First-principles data

formula; space group; case; method; volume per atom [Å³ per atom]; experimental value
BaSiO3; R-3m, No. 166; -1.5% isotropic strain within the (0001) plane; CHGNet 0.3.0 (machine-learned potential); 12.0; -
ordered Cd0.75Zn0.25O; Cmmm, No. 65; -; GGA-PBEsol; 12.3; -
Al5N3PAs; R3m; -; r2SCAN meta-GGA; 14.2; -
ordered Mg0.25Cd0.25Hg0.5Se; I-42m, No. 121; +2% isotropic strain within the (110) plane; HSE06 hybrid DFT; 29.2; -
In2GaB2N5; Cm, No. 8; -; r2SCAN meta-GGA; 10.2; -
Li3AuZn; C2/c, No. 15; -; GGA-PBEsol; 14.6; -
Zn3Al2S5Se; R3; +3% biaxial strain in the (0001) plane; r2SCAN meta-GGA; 22.1; -
ordered Hg0.4Cd0.6Se0.8Te0.2; Imm2, No. 44; +1% isotropic strain within the (100) plane; GGA-PBEsol; 29.9; -
C6H6Se4; P21, No. 4; at 0.5 gigapascals; rVV10; 13.4; -
BaAl2SnO6; P4/mmm, No. 123; -; PET-OMat-S (machine-learned potential); 11.1; -
SrPdAgAsSb; P4/nmm, No. 129; -; MACE-MPA-0 (machine-learned potential); 23.8; -
MgLa2SnO6; R-3; -; SG4; 12.7; -
NaLi2LaP2; P-3m1, No. 164; -; vdW-DF2; 20.1; -
ordered SnS0.5Se1.5; Cm, No. 8; ordered Cm structure with 46% unlike-atom pairs; r2SCAN+D3(BJ); 32.1; -
NaLiRaSnSe4; I-4, No. 82; -; PET-MAD-S 1.6 (machine-learned potential); 29.9; -
FeTeCl7; P1, No. 1; -; PET-OMat-S+D3(BJ) (machine-learned potential); 28.3; volume = 29.35 Å³/atom (diffraction)
Ge3Si2C; Cm, No. 8; at 12 gigapascals; GGA-PBEsol; 16.0; -
CoCu4Al7; Cmm2; at 16 GPa; r2SCAN meta-GGA; 12.4; -
AgKIn2O2; Cm, No. 8; -; GGA-PBEsol; 22.4; -
SrYCuS2Se; Cmcm; -; PET-OMat-S (machine-learned potential); 23.3; -
Y5LiIn4; P4/mmm, No. 123; at 3 gigapascals; GGA-PBEsol; 24.0; -
GeSe; I4/mmm, No. 139; -; vdW-DF2; 29.1; GeSe (Pnma): volume = 22.91 Å³/atom (diffraction)
VB4; Immm, No. 71; -; N12; 7.7; -
Ba3In2Se6; I4/mmm, No. 139; -; vdW-DF-C09; 31.9; -